{"formula": "ε-triiron nitride", "case": "(11-20) in-plane biaxial strain of +1%", "xc": "DFT-PBEsol", "magnetic moment [μB/atom]": 1.47, "expt.": "unstrained Fe3N (ε, P6322): saturation moment per atom 1.49 μB (298 K)"}
{"formula": "vanadium dioxide", "sg": "I4/mmm, tetragonal", "case": "(100) in-plane biaxial strain of -0.5%", "xc": "DFT-PBEsol", "magnetic moment [μB/atom]": 0.32}
{"formula": "FeRbCl3", "sg": "P6_3/mmc, hexagonal", "case": "(0001) in-plane biaxial strain of +1%", "xc": "HSEsol", "magnetic moment [μB/atom]": 0.80}
{"formula": "SnMnNSb", "sg": "P3m1, trigonal", "xc": "DFT-PBEsol", "magnetic moment [μB/atom]": 0.74}
{"formula": "zinc manganite", "sg": "I4_1/amd, tetragonal", "case": "+2.4% [001] uniaxial strain", "xc": "PBE+U", "remark": "not the ground state", "magnetic moment [μB/atom]": 1.14}
{"formula": "Al2PtCo", "sg": "P4/mmm, tetragonal", "xc": "DFT-r2SCAN", "magnetic moment [μB/atom]": 0.22}
{"formula": "FeRbBr4", "sg": "P4/mmm, tetragonal", "xc": "LDA+U", "magnetic moment [μB/atom]": 0.00}
{"formula": "Heusler Pd2MnSb", "sg": "Fm-3m, cubic", "xc": "MS2", "magnetic moment [μB/atom]": 1.11, "expt.": "saturation moment per atom 1.1 μB (L2_1 Heusler)"}
{"formula": "lead iron tantalate", "sg": "P4/mmm, tetragonal", "xc": "DFT-r2SCAN", "remark": "not the ground state", "magnetic moment [μB/atom]": 0.49}
{"formula": "CsCl-type iron monoaluminide", "xc": "vdW-DF-cx", "magnetic moment [μB/atom]": 0.35}
{"formula": "SmSbTe", "sg": "P4/nmm, tetragonal", "xc": "DFT-PBE", "magnetic moment [μB/atom]": 1.80}
{"formula": "Bi2FeAlO6", "sg": "R3", "case": "+0.8% biaxial strain in the (11-20) plane", "xc": "revTPSS", "magnetic moment [μB/atom]": 0.50}
{"formula": "RuTiSr2O6", "sg": "P4/mbm, tetragonal", "case": "(001) plane strained biaxially by +2%, remaining dimensions unchanged", "xc": "DFT-PBE", "magnetic moment [μB/atom]": 0.19}
{"formula": "Cd2EuNa", "sg": "P4/mmm, tetragonal", "xc": "DFT-PBEsol", "magnetic moment [μB/atom]": 1.81}
{"formula": "Co2BeO3", "sg": "Imm2, orthorhombic", "xc": "DFT-PBE", "remark": "not the ground state", "magnetic moment [μB/atom]": 1.00}
{"formula": "HFeO2", "sg": "Cmcm, orthorhombic", "xc": "DFT-r2SCAN", "remark": "not the ground state", "magnetic moment [μB/atom]": 1.24}
{"formula": "CuO2", "sg": "Fd-3m", "case": "+1% biaxial strain in the (001) plane", "xc": "DFT-PBEsol", "magnetic moment [μB/atom]": 0.00}
{"formula": "Ga4Cr", "sg": "C2/m, monoclinic", "case": "(001) in-plane biaxial strain of -1%", "xc": "DFT-PBE", "magnetic moment [μB/atom]": 0.00}
{"formula": "HfVSe4", "case": "sheet", "xc": "DFT-PBE", "magnetic moment [μB/atom]": 0.19}
{"formula": "Fe4CrB2Si", "sg": "I4/mcm, tetragonal", "case": "at 2.5 gigapascals", "xc": "DFT-r2SCAN", "magnetic moment [μB/atom]": 1.08}
{"formula": "GaMnGe", "sg": "P4/nmm, tetragonal", "case": "(100) in-plane biaxial strain of +1%", "xc": "DFT (LDA)", "magnetic moment [μB/atom]": 0.76, "expt.": "unstrained GaMnGe (Cu2Sb type, P4/nmm): saturation moment per atom 0.553 μB"}
{"formula": "NiCaOS", "sg": "Pmmm, orthorhombic", "xc": "DFT-PBEsol", "magnetic moment [μB/atom]": 0.23}
{"formula": "FePt", "sg": "R-3m, rhombohedral", "case": "strained +1.5% in shear between [0001] and [1-100]", "xc": "DFT-PBE", "magnetic moment [μB/atom]": 1.58, "expt.": "unstrained FePt (P4/mmm): net moment 1.7 μB/atom"}
{"formula": "iron(II) chloride", "sg": "C2/m, monoclinic", "case": "(001) in-plane biaxial strain of +3%", "xc": "DFT (LDA)", "remark": "not the ground state", "magnetic moment [μB/atom]": 0.00, "expt.": "unstrained FeCl2 (R-3m): saturation moment per atom 1.467 μB (single crystal, in a saturating field, 4.2 K, saturation magnetisation above the metamagnetic transition)"}
{"formula": "NiRh", "sg": "R-3m, rhombohedral", "xc": "DFT-PBE", "magnetic moment [μB/atom]": 0.51}
{"formula": "MoLu2N2O2", "sg": "P-6m2, hexagonal", "case": "at 2.5 gigapascals", "xc": "PBE+U", "magnetic moment [μB/atom]": 0.11}
{"formula": "NiCoFe2B2", "sg": "Fmm2, orthorhombic", "xc": "WC", "magnetic moment [μB/atom]": 0.62}
{"formula": "Mn2CoNi", "sg": "Pmmm", "case": "+2.4% biaxial strain in the (010) plane", "xc": "DFT-r2SCAN", "magnetic moment [μB/atom]": 0.32}
{"formula": "Ru2Ir5Co5", "sg": "P3m1", "xc": "DFT-PBEsol", "remark": "doubtful", "magnetic moment [μB/atom]": 0.59}
{"formula": "V3ScAs5", "sg": "P-62m, hexagonal", "xc": "revPBE", "magnetic moment [μB/atom]": 0.33}
{"formula": "orthorhombic yttrium chromite", "case": "(100) in-plane biaxial strain of +2%", "xc": "DFT-PBEsol", "remark": "not the ground state", "magnetic moment [μB/atom]": 0.60}
{"formula": "NiPt", "sg": "P4/nmm, tetragonal", "case": "in the unit cell of RuNi", "xc": "DFT-PBE", "magnetic moment [μB/atom]": 0.42, "expt.": "unstrained NiPt (disordered, Fm-3m): saturation moment per atom 0.25 μB (disordered, vibrating sample magnetometer)"}